Calculated properties

* cubic RuRhInSn intermetallic (No. 216): PET-OMat-S (machine-learned potential) longitudinal sound velocity v_l (polycrystalline) 4.548 km s⁻¹, transverse acoustic velocity v_T in polycrystalline form 2.164 km s⁻¹, elastic-constant Debye temperature T_D 281.9 K
* trigonal TaPt2SSe5 (No. 156), +1.6% biaxial strain in the (0001) plane: HSE12+SOC electronic density of states near the Fermi level (within about 0.2 eV) 0.201 states/eV per atom
* tetragonal TiRhCu intermetallic (No. 107): GGA-PBEsol lowest q = 0 optical phonon frequency ν_opt (minus sign if imaginary) 178.2 cm⁻¹
* orthorhombic MgBe3S2Te2 (No. 38): GGA-PBEsol (remark: doubtful) static ε_r 9.3
* cubic NbRh2 intermetallic (No. 227): r²SCAN lowest q = 0 optical phonon frequency ν_opt (minus sign if imaginary) -124.8 cm⁻¹
* alpha-Bi2SeO5, -0.8% biaxial strain in the (100) plane: PET-OMat-S+D3(BJ) (machine-learned potential) (remark: without LO-TO splitting) highest optical phonon frequency at Γ 779 cm⁻¹
* monoclinic Sn4STe3 (No. 12): MACE-MPA-0 (machine-learned potential) formation energy -0.32 eV per atom
* tetragonal MgB2C2 (No. 140): r²SCAN CBM effective mass 0.30 m_0
* CuAlSe2 (P42/m): r2SCANh theoretical direct gap E_g,dir 3.909 eV; vs experimental value: CuAlSe2 (chalcopyrite, I-42d): band gap 2.67 eV
* Ta2AlC MAX phase (P63/mmc), +2.4% biaxial strain in the (10-10) plane, other dimensions held: r²SCAN theoretical electronic band gap 0.00 eV; vs experimental value: unstrained Ta2AlC (211 MAX phase, P63/mmc): band gap 0 eV (a metal, no gap)
* trigonal InGa3Sb2As2 (No. 156): GGA-PBEsol (remark: metallic, and in good metals electrons carry most of the heat; the lattice part leaves out scattering by electrons, so may be too high) lowest q = 0 optical phonon frequency ν_opt (minus sign if imaginary) 35.55 cm⁻¹, directionally averaged lattice thermal conductivity κ_L at room temperature 14.73 W/(m K), phonon thermal conductivity perpendicular to the c-axis at room temperature 15.40 W/(m K), lattice contribution to the c-axis thermal conductivity at room temperature 13.38 W/(m K), average lattice thermal conductivity of the isotopically pure crystal at room temperature 14.88 W/(m K)
* tetragonal Cd3ZnSe4 (cadmium zinc selenide) (No. 115): PET-MAD-S 1.6 (machine-learned potential) Hill-averaged shear modulus G_H 18.75 GPa, aggregate Young's modulus Y (VRH) 50.10 GPa, elastic stiffness constant C11 79.62 GPa, elastic stiffness constant C12 27.90 GPa, elastic stiffness constant C13 43.84 GPa, elastic stiffness constant C33 68.82 GPa
* monoclinic Sc2AlN3 (scandium aluminum nitride) (No. 12): WC theoretical electronic band gap 0.26 eV
* rhombohedral Pb2CdSn2S5 (lead cadmium tin sulfide) (No. 166): DFT-LDA (remark: doubtful: it includes the strain energy of another functional's geometry) formation energy -0.55 eV per atom
* rhombohedral Sn2Si2Ge (No. 160), -1.6% uniaxial strain along [0001]: PET-OMat-S (machine-learned potential) strain-induced change in total energy 2.214 meV atom⁻¹, uniaxial tensile stress (negative in compression) -1.652 GPa
* orthorhombic silver sesquioxide (Ag2O3) (No. 43): r²SCAN volume 12.5 Å³ per atom; vs experimental value: volume 12.36 Å³/atom (diffraction)